Calculated properties

r2SCAN+rVV10 shifted to the HSE06 gap run on KI (space group Pm-3m) finished: RI (long-wavelength limit) = 1.82, ε∞ = 3.32, refractive index n (λ = 589 nm) = 1.87, Abbe number Vd = 27, lowest photon energy with direct absorption coefficient α_dir ≥ 1 μm⁻¹ = 4.97 eV, computed onset–gap separation (E_onset − E_gap) = 0.55 eV [lab value: KI (Fm-3m): refractive index = 1.6201 (at 10020 nm, 298 K), electronic permittivity = 2.7]
r²SCAN run on tetragonal Sc₂MgPt₃ (space group P4/mmm, no. 123) finished: interband part of Im ε(ω) at a photon energy of 0.5 eV = 43, interband part of Im ε(ω) at a photon energy of 0.75 eV = 21, interband part of Im ε(ω) at a photon energy of 1 eV = 15, interband part of Im ε(ω) at a photon energy of 1.25 eV = 12, interband part of Im ε(ω) at a photon energy of 1.5 eV = 14, interband part of Im ε(ω) at a photon energy of 2 eV = 8.9
r²SCAN run on Ti₂AuN MAX phase finished: mean Bader charge on titanium atoms = 1.56 e, mean Bader charge on gold atoms = -1.20 e, mean Bader charge on nitrogen atoms = -1.92 e
r²SCAN run on tetragonal Fe₃Ni (space group I4/mmm, no. 139) finished: computed VBM–CBM gap = 0.00 eV
r²SCAN run on trigonal Sc₃Ni₂ (space group P3̄m1, no. 164) finished: Sc 3d projected DOS at the Fermi level (states/eV per Sc atom) = 0.47, Ni 3d projected DOS at the Fermi level (states/eV per Ni atom) = 0.17
r2SCAN+U run on monoclinic Cs₃PuF₇ (space group Cm, no. 8) finished: electron occupation of the 5p subshell per cesium atom = 5.9, cesium 5p band centre (filled states only, valence band top at zero) = -6.07 eV, electron occupation of the 6d subshell per plutonium atom = 1.2, plutonium 6d band centre (filled states only, valence band top at zero) = -3.27 eV, electron occupation of the 5f subshell per plutonium atom = 4.6, plutonium 5f band centre (filled states only, valence band top at zero) = -1.06 eV
HSE06 run on cubic Ra₂GdNpO₆ (space group Fm3̄m, no. 225) finished: computed lowest direct bandgap = 3.07 eV
r2SCAN+U run on RbBaCrO4 (space group Pnma) finished: me* = 5.00 m0
r²SCAN run on triclinic In₂Ga₃Sn₂ (space group P1̄, no. 2) finished: computed Eg^SOC = 0.00 eV
r²SCAN run on hexagonal LaMgSn (space group P6₃/mmc, no. 194) finished: volume per atom = 28.8 Å³/atom
r²SCAN run on tetragonal Ca₂Rh₅ZnSi₂ (space group P4/mbm, no. 127) finished: bare Drude plasma energy = 2.92 eV, minimum Drude plasma frequency over polarization directions = 2.57 eV, lowest-energy plasmon = 13.02 eV, solar absorptivity of the opaque material = 45 %, fraction of daylight transmitted by a 10-nm-thick film = 29 %, spectral extent of optical hyperbolicity = 0.00 eV
r²SCAN run on tetragonal La₂Rh₄SnSb₃ (space group P4̄m2, no. 115) finished: Sb 5p projected DOS at the Fermi level (states/eV per Sb atom) = 0.32
r2SCAN+rVV10 run on monoclinic Ba₃B₂S₆ (space group C2/c, no. 15) finished: me* = 0.98 m0
r²SCAN run on rhombohedral LaRhP₂ (space group R3̄m, no. 166) finished: interband part of Im ε(ω) at a photon energy of 3 eV = 15, interband part of Im ε(ω) at a photon energy of 5 eV = 8.6
HSE06 run on monoclinic CsRb₂KSb₂O₅ (space group Cm, no. 8) finished: computed lowest direct bandgap = 3.91 eV, computed Eg^SOC = 3.90 eV, computed direct gap Eg,dir with spin-orbit coupling included = 3.90 eV
r²SCAN run on tetragonal GaGe₂Si (space group I4̄2d, no. 122) finished: gallium electric field gradient (Vzz) = 1.96 ×10²¹ V/m², asymmetry parameter of the electric field gradient at Ga = 0.00, Ga quadrupolar coupling constant CQ (absolute value) = 8.11 MHz, highest Ga NQR frequency = 4.06 MHz, germanium electric field gradient (Vzz) = -0.95 ×10²¹ V/m², asymmetry parameter of the electric field gradient at Ge = 0.08
r2SCAN+rVV10 run on tetragonal SrCaBi₂ (space group P4/mmm, no. 123) finished: formation enthalpy = -0.89 eV/atom
r²SCAN run on tetragonal Mn₂Co₂NiRhAl₂ (space group P4̄m2, no. 115) finished: bare Drude plasma energy = 3.69 eV, minimum Drude plasma frequency over polarization directions = 3.63 eV, lowest-energy plasmon = 16.81 eV, solar absorptivity of the opaque material = 49 %, fraction of daylight transmitted by a 10-nm-thick film = 20 %, spectral extent of optical hyperbolicity = 0.00 eV
r²SCAN run on tetragonal Ag₅Te₄ (space group I4/m, no. 87) finished: DOS at EF with SOC = 0.40 per eV per atom
r²SCAN run on monoclinic Li₂YInS₄ (space group P2/m, no. 10) finished: electron effective mass me* at 5° from c = 0.29 m0, effective mass of electrons along the crystallographic b axis = 0.49 m0, electron effective mass at 5° from the normal to the bc plane = 1.7 m0
r2SCAN+rVV10 run on rhombohedral Rb₃Ac₃NpS₈ (space group R3̄m, no. 166) finished: total magnetic moment per atom = 0.20 μB/atom
r2SCAN+SOC run on rhombohedral ZnIn₂Se₄ (space group R3m, no. 160) finished: electronic band gap at the r2SCAN+SOC level = 0.23 eV [lab value: ZnIn2Se4 (I-4): band gap = 1.82 eV]
r2SCAN+U run on tetragonal FeIn(AsO₄)₂ (space group I4̄m2, no. 119) finished: electron occupation of the 4s subshell per arsenic atom = 0.5, arsenic 4s band centre (filled states only, valence band top at zero) = -8.34 eV, electron occupation of the 4p subshell per arsenic atom = 1.2, arsenic 4p band centre (filled states only, valence band top at zero) = -4.42 eV, electron occupation of the 2p subshell per oxygen atom = 5.0, oxygen 2p band centre (filled states only, valence band top at zero) = -2.21 eV
r²SCAN run on orthorhombic Y₆In₅Al (space group Cmmm, no. 65) finished: compression modulus = 62 GPa
HSE06 run on NaAuO (space group I4/mmm) finished: computed VBM–CBM gap = 2.08 eV
r2SCAN+rVV10 run on C13H10CdFNO5 (space group P-1) finished: conduction-band effective mass along a = 4.3 m0
r2SCAN+rVV10 run on hexagonal Ca₃AgSn₃Bi₂ (space group P6̄2m, no. 189) finished: bare plasma frequency ωpl = 4.60 eV, root mean square (RMS) electron velocity on the Fermi surface = 6.94 ×10⁵ m/s, ρ0λ product = 17.3 ×10⁻¹⁶ Ω m², minimum plasma energy ħω_p = 3.99 eV, ħω_p (max) = 4.87 eV, ρλ product along the best axis = 15.3 ×10⁻¹⁶ Ω m²
r²SCAN run on rhombohedral HfZr₂Fe₉ (space group R3̄m, no. 166) finished: electron occupation of the 5d subshell per hafnium atom = 3.1, DOS-weighted average of E − EF over occupied Hf 5d states = -2.42 eV, electron occupation of the 4d subshell per zirconium atom = 3.2, DOS-weighted average of E − EF over occupied Zr 4d states = -2.31 eV, electron occupation of the 3d subshell per iron atom = 6.8, DOS-weighted average of E − EF over occupied Fe 3d states = -2.47 eV
r²SCAN run on Co2TiSn (space group P63/mmc) finished: volume per atom = 14.5 Å³/atom [lab value: Co2TiSn (Fm-3m): volume = 13.96 Å³/atom (diffraction)]
r²SCAN run on tetragonal Sc₂RhPt (space group P4/mmm, no. 123) finished: Sc–Pt nearest-neighbor distance = 2.81 Å, Sc–Rh nearest-neighbor distance = 2.81 Å
r2SCAN+rVV10 shifted to the HSE06 gap run on monoclinic K₂LaNpS₄ (space group P2/m, no. 10) finished: RI (long-wavelength limit) = 2.20, ε∞ = 4.84, refractive index n (λ = 589 nm) = 2.43, long-wavelength refractive-index anisotropy = 0.230, Δn(589 nm) = 0.467, lowest photon energy with direct absorption coefficient α_dir ≥ 1 μm⁻¹ = 2.25 eV
r2SCAN+rVV10 run on CsKSnSeS2 (space group C2/m) finished: stiffness matrix element C44 = 0.9 GPa, stiffness matrix element C55 = 15.0 GPa, stiffness matrix element C66 = 4.3 GPa, stiffness matrix element C15 = 7.2 GPa, stiffness matrix element C25 = -0.1 GPa, stiffness matrix element C35 = -3.5 GPa